DFT results

Crystal & Symmetry & System & Theory & Result & experiment \\
\hline
Ga$_4$AlN$_5$ & I-4m2 & - & DFT-HSE06 & calculated band-gap energy 3.45 eV & Al0.2Ga0.8N (alloy, P63mc): band gap = 3.81 eV (film, photoluminescence peak) \\
bismuthyl nitrate (BiO(NO$_3$)) & Pcca & scheme: MBD-FI, parts: layers & HSE06+TS & exfoliation energy per unit area (HSE06+TS-vdW) 12.3 meV/Å^2 & - \\